Computed values

When BaPtSnGe2 (No. 107) is calculated with AM05, the E_form is -0.67 eV/atom.

In experiments on unstrained Ca3GeO (Pm-3m), the volume is 21.14 Å³/atom (diffraction). When Ca3GeO (No. 74) ((001) in-plane biaxial strain of +0.75%) is calculated with r2SCAN, the cell volume per atom is 21.1 Å3/atom.

We ran vdW-DF2 on B1 barium oxide and found that its cell volume per atom is 23.0 Å3/atom.

As measured, unstrained Fe3Ge (cubic, Pm-3m) has a saturation moment per atom of 1.65 μB. When L12 Fe3Ge ((001) in-plane biaxial strain of +1.6%) is calculated with LDA, the total magnetic moment per atom is 1.56 μB/atom.

When Cs4SiGeS6 (No. 8) (pressurized to 4 GPa) is calculated with PBEsol (remark: without LO-TO splitting), the top zone-centre optical mode is 594 cm^-1.

When SrTiPt (No. 129) is calculated with MS0, the density of states within about 0.2 eV of the Fermi energy is 0.964 states/eV per atom.

When Sr4Au4BiSb3 (No. 215) is calculated with PBEsol, the E_form is -0.76 eV/atom.

When Ca2LaTaO6 (No. 148) (+1.6% (0001) biaxial strain, out-of-plane dimension fixed) is calculated with r²SCAN+rVV10, the strain energy per atom is 8.166 meV per atom and the average of the two in-plane principal stresses (tension taken as positive) is 5.486 GPa.

We ran HSE06 on ZrGaZn2 (No. 139) (in the ZrGaAl2 lattice) and found that its theoretical energy band gap is 0.00 eV.

Experimentally, unstrained CdP2 (Pna21) has a volume of 23.07 Å³/atom (diffraction). When CdP2 (Pna21) (-0.5% uniaxial strain along [010]) is calculated with r2SCAN, the cell volume per atom is 23.3 Å3/atom.

We ran PET-OMat-S (machine-learned potential) on La4IrZn3 (No. 123) and found that its lowest optical phonon frequency at Γ (imaginary shown as negative) is 14.13 cm^-1.

When V3AuCu (No. 107) is calculated with PBEsol, the cell volume per atom is 13.4 Å3/atom.

As measured, Ga2O3 (C2/m) has a static permittivity of 10 (approximate). We ran r2SCAN on monoclinic gallium oxide and found that its static dielectric constant κ is 10.9.

When LuWO4 (P2/c) (+2.4% biaxial strain in the (010) plane) is calculated with r2SCAN, the lattice parameter a is 5.170 Å, the unit-cell parameter b is 5.346 Å, the cell parameter along the c axis is 5.265 Å, the ρ is 9.741 g/cm³, the average distance from each atom to its closest neighbor is 1.967 Å and the shortest center-to-vertex distance in the Lu coordination polyhedron is 2.260 Å.

We ran LDA on Y6Al2O (No. 225) (remark: doubtful: the average over energy may be far from the value at the Fermi level itself, and can even change the other way) and found that its density of states within about 0.2 eV of the Fermi energy is 0.817 states/eV per atom.

We ran PET-OMAD-S+D3(BJ) (machine-learned potential) on InGa3Sb4 (No. 38) and found that its E_form is -0.03 eV/atom.

When Zr2S3Se (No. 12) is calculated with r²SCAN+D3(BJ), the directionally averaged hole effective mass (harmonic mean) is 0.359 m0.

When TiIrRhPt (No. 47) (under uniaxial strain of +1.5% in the [100] direction) is calculated with HSE06 (remark: without LO-TO splitting), the top zone-centre optical mode is 234 cm^-1.

We ran SCAN+rVV10 on Sn2Ge2SSe3 (No. 160) (under uniaxial strain of -1.5% in the [11-20] direction) (remark: doubtful: the gap is so narrow that the bands may be crossed or inverted) and found that its theoretical Eg (direct) is 0.358 eV.

When NbNiPt (C2/c) (+3% biaxial strain in the (001) plane) is calculated with r2SCAN, the density of states within about 0.2 eV of the Fermi energy is 0.685 states/eV per atom, the strain energy per atom is 33.30 meV per atom and the average of the two in-plane principal stresses (tension taken as positive) is 11.50 GPa.

When Y2GaAl (No. 225) is calculated with r2SCAN, the cell volume per atom is 23.1 Å3/atom.

We ran vdW-DF2 on Mg3Hf2ZrPd6 (Immm) and found that its density of states within about 0.4 eV of the Fermi energy is 0.677 states/eV per atom.

We ran r2SCAN on Rb2LuGaBrCl5 (No. 1) and found that its directionally averaged hole effective mass (harmonic mean) is 0.832 m0, its isotropic shear modulus μ (Hill approximation) is 3.83 GPa, its modulus of elasticity (Hill average) is 10.74 GPa, its maximum zone-centre vibrational frequency of the computational cell is 269.5 cm^-1, its isotropic Poisson ratio (VRH) is 0.403 and its longitudinal wave velocity of the polycrystalline aggregate is 2.600 km/s.

When PdPtTe2O6 (No. 2) is calculated with r²SCAN+rVV10, the ρ is 7.062 g/cm³, the average distance from each atom to its closest neighbor is 1.930 Å, the lattice parameter a is 3.956 Å, the unit-cell parameter b is 6.273 Å, the cell parameter along the c axis is 6.330 Å and the mean nearest-neighbour (NN) distance of palladium for a coordination number of 4 is 2.018 Å.

When Au2GeSiS4 (No. 42) is calculated with r2SCAN, the E_form is -0.22 eV/atom.

We ran HSE06+D3(BJ) on YZnAsS (R-3m) and found that its lowest optical phonon frequency at Γ (imaginary shown as negative) is 63.44 cm^-1.

When Al5NAs3Sb (No. 8) is calculated with r2SCAN, the mean nearest-neighbour (NN) distance of arsenic for a coordination number of 4 is 2.448 Å.

When RbIF (No. 139) is calculated with HSE06, the ρ is 4.093 g/cm³, the average distance from each atom to its closest neighbor is 2.667 Å, the lattice parameter a is 4.228 Å, the cell parameter along the c axis is 21.00 Å and the average nearest-neighbor distance at the 5-coordinate Rb site is 2.946 Å.

We ran r2SCAN on LiLa2TaS4O2 (No. 1) and found that its me* is 0.95 m0.

When MgSO4 (orthorhombic, Cmcm) at ambient pressure is measured, the refractive index is 1.56 (at 589 nm, single value). When α-magnesium sulfate (pressurized to 5 GPa) is calculated with HSE06+BSE, the binding energy of the lowest zero-momentum exciton is 1.227 eV and the 589 nm refractive index with excitonic contributions included is 1.671.

When Al6P2AsSb3 (P3m1) is calculated with PET-OMat-S (machine-learned potential), the cell volume per atom is 25.8 Å3/atom.

We ran HSE06 on Ti5Nb3 (No. 123) and found that its density of states within about 0.2 eV of the Fermi energy is 1.265 states/eV per atom.